First-principles data

Compound, Space group, System, Functional, Remark, Result, expt.
Cu3TeS3Cl, "R3m, rhombohedral", +3% biaxial strain parallel to (0001), DFT-PBEsol, doubtful, mean electronic dielectric constant ε∞ 11.51; mean long-wavelength refractive index 3.393, -
powellite (CaMoO4), -, -1.5% biaxial strain parallel to (001), PET-MAD-S 1.6 (machine-learned potential), -, mean atomic volume 12.8 Å3/atom, unstrained CaMoO4 (I41/a): volume 12.98 Å³/atom (diffraction)